DFT results

Calculations on BiO(IO3) (Pca21) (structure from r2SCAN with the rVV10 vdW correction) with G₀W₀@r2SCAN, plus r2SCAN's shift by spin-orbit coupling yield a computed VBM–CBM gap of 3.69 eV. As measured, it has a band gap of 3.0 eV (powder, UV-vis diffuse reflectance).